Simulation summary

PbO (No. 19), In dopant on a Pb site (site 2 of 2), 1 in 16 / DD-RSH-CAM / calculated width of the largest electronic gap close to EF 1.594 eV / calculated electronic gap between occupied and empty levels 1.594 eV / total magnetic moment per cell 1 μ_B / maximum site-projected spin moment 0.117 μ_B [observed: undoped PbO (tetragonal alpha-PbO, P4/nmm): band gap = 1.9 eV (optical measurement)]
AgC₂N₂H₄S (No. 2) / HSE / calculated width of the largest electronic gap close to EF 4.303 eV / calculated electronic gap between occupied and empty levels 4.303 eV
MgCd2Se3 (C2/m), Tl substituting for Cd (site 1 of 3), 1 in 12 / HSE (remark: doubtful: the k-points may have missed a band edge, or a crossing of bands) / calculated width of the largest electronic gap close to EF 0.852 eV
ScSi2TaO8 (I-4), Zr substituting for Sc, 1 in 4 / DSH (remark: doubtful: the k-mesh, or the interpolation on it, may be too coarse) / calculated width of the largest electronic gap close to EF 5.108 eV